PBEsol run on La4Au6CuAgAl8 (I-42m) finished: E_form = -0.70 eV atom⁻¹
HSE06 run on (001)-oriented CaCu2In surface (Pmma, #51), film 21.5 angstroms in thickness finished: electronic DOS in a window of about ±0.2 eV centered on the Fermi energy = 0.386 states/eV per atom
HSE06 run on (110)-oriented Al2MoRu3 surface (P4/mmm, #123), film 8.4 angstroms in thickness finished: vacuum work function = 4.79 eV
r2SCAN+rVV10 run on V4Co5Sb5 (I-4), Mo substituting for V, 1 in 8 finished: substitution energy = 1.11 eV
r2SCAN+SOC run on Cs2TaBr6 (Fm-3m), neutral Cs vacancy, 36-atom cell finished: electronic DOS in a window of about ±0.4 eV centered on the Fermi energy = 0.659 states/eV per atom
r2SCAN+SOC run on LaAuAs (P3m1), neutral C interstitial, 27-atom cell, from the pure elements (remark: doubtful: it includes the strain energy of another functional's geometry) finished: formation energy = 2.24 eV
PBEsol run on (110)-oriented Fe4MnNi4Pt surface (P4mm, #99), film 3.6 angstroms in thickness finished: total magnetic moment per atom = 1.88 μB per atom
PBEsol run on BiLaO6PbSn (R3, #146) finished: electron effective mass m* = 0.80 mₑ
r2SCAN-L run on Ni7In3 (C2/m), (010) surface, 7.6 Å film finished: vacuum work function = 4.44 eV
r²SCAN run on MoS4Sn3Te4 (Cm, #8), neutral molybdenum-on-tin antisite (3-fold site), 24 atoms per supercell, pure elements as reference finished: formation energy = -0.65 eV
LDA run on Mo2Se5TeV (Cm, #8), atomically thin sheet, 1-layer (remark: doubtful) finished: vacuum work function = 5.48 eV
HSE06 run on PdRh5Se8 (I-4m2, #119) finished: electronic DOS in a window of about ±0.4 eV centered on the Fermi energy = 0.372 states/eV per atom
r²SCAN run on Ca2GaPd3 (R-3m, #166) finished: length of lattice vector a = 5.626 Å, cell parameter along the c axis = 12.31 Å; vs experiment: a = 5.633 Å (single crystal, single-crystal X-ray diffraction)
PBEsol run on AgPt2Te3 (P-3m1, #164) finished: electronic DOS in a window of about ±0.4 eV centered on the Fermi energy = 0.348 states/eV per atom
HISS run on AlGaIn3Sb5 (Imm2, #44) finished: calculated electronic band gap = 0.95 eV
N12-SX run on (100)-oriented Hg4MgSe5 surface (I-4m2, #119), film 6.5 angstroms in thickness finished: calculated electronic band gap = 1.36 eV